Calculated properties

| formula | space group | system | theory | cell volume per atom [Å³ per atom] | measured |
|---|---|---|---|---|---|
| TlHCl2 | R-3m | - | DFT (r2SCAN) | 32.8 | - |
| Co2Si | Fm-3m | -2% biaxial strain in the (001) plane | PET-OMat-S (machine-learned potential) | 12.0 | unstrained Co2Si (Pnma): volume 10.89 Å³/atom (diffraction) |
| HfNbTi2N4 | Cmmm | - | PET-OMAD-S (machine-learned potential) | 10.2 | - |
| CaHgF4 | P4/mmm | - | DFT (r2SCAN) | 14.0 | - |
| Al2NP | P3m1 | +1% biaxial strain in the (0001) plane | DFT (r2SCAN) | 15.2 | - |
| Po3TeSe8 | P2/m | - | vdW-DF2 | 33.1 | - |
| Pb2Si3 | R-3m | - | DFT (r2SCAN) | 27.7 | - |
| CaMgAu2Ga | F222 | - | hybrid DFT (HSE06) | 21.5 | - |
| BaCuP | P63/mmc | - | WC | 22.6 | - |
| SrFeCoSi2 | I-4m2 | (001) plane strained biaxially by +2.25% | PET-OMat-S (machine-learned potential) | 17.3 | - |
| YHfPt4Zn2 | P-6m2 | - | DFT-PBEsol | 17.4 | - |
| PoGa2S4 | I4/m | - | DFT-PBEsol | 23.4 | - |
| VGe2 | I4/mmm | - | HISS | 14.0 | - |
| half-Heusler HfPtGe | F-43m | uniaxial [001] strain of +1.2% | DFT-PBEsol | 19.0 | - |
| rock-salt magnesium selenide | - | - | DFT (LDA) | 20.1 | - |
| BeInAlSeS3 | P1 | - | hybrid DFT (HSE06) | 21.7 | - |
| In5P2AsSb2 | R3m | - | DFT-PBEsol | 29.5 | - |
| B2 ScAl | - | - | r2SCAN+rVV10 | 19.1 | - |
| SrCr2C2 | I4/mmm | (001) plane strained biaxially by +0.5% | hybrid DFT (HSE06) | 14.9 | - |
| Cr2GaB | P63/mmc | - | DFT-PBEsol | 11.1 | - |
| Sc2Ga | I4/mmm | - | MACE-MPA-0 (machine-learned potential) | 21.3 | - |
| BaAgZnAl2 | Imm2 | - | PET-MAD-S 1.6 (machine-learned potential) | 23.2 | - |
| LiIrS2 | P-3m1 | - | PET-OMat-S (machine-learned potential) | 16.1 | - |
| Al2InGaNSb3 | Amm2 | - | vdW-DF2 | 30.8 | - |